Computed values

* La2FeO4 (Cmce): r2SCAN meta-GGA calculated lowest unoccupied minus highest occupied band energy on the Brillouin-zone sampling grid (can exceed the band gap, 0 if smaller than 0.1 eV) 0.87 eV
* WRu2Al (Fm-3m, #225): r2SCAN+rVV10 N(E) within ~0.2 eV of E_F 1.005 states/eV per atom, Fermi velocity averaged over the Fermi surface 2.512 10⁵ m/s, VRH shear modulus G 41.84 GPa, Hill-averaged Young's modulus 119.6 GPa, stiffness matrix element C11 284.7 GPa, stiffness matrix element C12 281.6 GPa
* Ba3ZrTi2O9 (Cmm2), at 7.5 GPa: PW91 V/N 13.3 Å³ per atom
* Ag4CuNiSn2 (Pm, #6): DFT-LDA N(E) within ~0.2 eV of E_F 0.394 states/eV per atom
* Zr2CN (P4/mmm, #123): MACE-MPA-0 (machine-learned potential) minimum optical phonon frequency ω_min at the Γ point (imaginary modes negative) 176.2 cm⁻¹
* rock-salt ZnO: vdW-DF formation energy per atom -1.58 eV/atom [experimental value: ZnO (P63mc): formation enthalpy = -83.17 kcal/mol (powder, 298 K, inactive, BET 0.5 m2/g)]
* ordered Cd0.5Zn0.5Te (P-4m2, #115): HSE06@PBE calculated minimum direct energy gap 1.577 eV
* W3Ta5 (P2/m, #10): EAM (force field) (remark: without LO-TO splitting) highest Γ-point phonon frequency 193 cm⁻¹
* ordered In0.25Ga0.75As (Amm2, #38), +4.5% biaxial strain in the (001) plane: r2SCAN meta-GGA strain energy 29.51 meV/atom, average in-plane stress (tensile positive) 4.115 GPa
* CdZn2S3 (P3m1, #156), +1.6% biaxial strain in the (0001) plane, other dimensions held: PET-OMat-S (machine-learned potential) strain energy 4.855 meV/atom, average in-plane stress (tensile positive) 2.118 GPa
* CuO (P42/mmc), +1.6% biaxial strain in the (001) plane: rSCAN calculated energy band gap 0.00 eV
* tetragonal KHF2, +1.5% uniaxial strain along [110]: GW (G0W0 from PBE) calculated minimum direct energy gap 11.19 eV
* Al3PAs2 (Cm, #8): DFT (PBEsol) calculated density 3.284 g/cm^3, mean NN distance 2.406 Å, cell parameter a 6.869 Å, b lattice parameter 11.90 Å, unit-cell parameter c 6.870 Å, cell angle beta (conventional cell) 109.5 deg
* WZ InAs, +1.5% biaxial strain in the (0001) plane: PET-OMAD-S (machine-learned potential) V/N 28.9 Å³ per atom [experimental value: unstrained InAs (F-43m): volume = 27.79 Å³/atom (diffraction)]
* GeSSe (C2, #5): DFT-LDA V/N 23.6 Å³ per atom
* ordered Na0.5Li0.5NbO3 (R3, #146), +3.6% biaxial strain in the (0001) plane: HSE06@PBE calculated minimum direct energy gap 4.888 eV
* Ta2Nb3VN6 (P3m1, #156), +3% uniaxial strain along [1-100]: DFT (PBEsol) strain energy 14.76 meV/atom, tension-positive uniaxial stress 15.69 GPa
* CsScCl4 (P4_2/nmc, #137): DFT (PBEsol) cell parameter a 7.112 Å, unit-cell parameter c 8.778 Å, calculated density 2.391 g/cm^3, mean NN distance 2.524 Å
* Hf8C5 (R-3m): r2SCAN meta-GGA V/N 15.2 Å³ per atom
* Pt3Fe5 (P4mm, #99), at 12 GPa: DFT (PBEsol) N(E) within ~0.2 eV of E_F 1.066 states/eV per atom, spin polarisation near the Fermi level -6.25 %, largest single-site spin moment (m_max) 2.819 Bohr magnetons
* BaAlSiH (P3m1, #156): GW (G0W0 from PBE) calculated energy band gap 1.14 eV
* Rb5LiS6 (Amm2, #38): r2SCAN meta-GGA (remark: doubtful) hole effective mass (harmonic mean over directions) 3.846 m0
* MgZn5O6 (P3m1, #156): MACE-MPA-0 (machine-learned potential) V/N 12.4 Å³ per atom
* Cu2Ti3TeP6O24 (R3, #146), +1.5% biaxial strain in the (0001) plane: PET-MAD-S 1.6+D3(BJ) (machine-learned potential) V/N 12.8 Å³ per atom